Simulation summary

In experiments on Ni3S2 (R32), the highest zone-centre phonon is 351 cm⁻¹ (Raman). heazlewoodite (Ni₃S₂) was studied in PBE (remark: without LO-TO splitting), where its ω_max(Γ) equals 342 cm^-1. CaZrO₃ [P4mm] (with the lattice vectors of PbZrO₃) was studied in PBEsol (remark: without LO-TO splitting), where its ω_max(Γ) equals 572 cm^-1.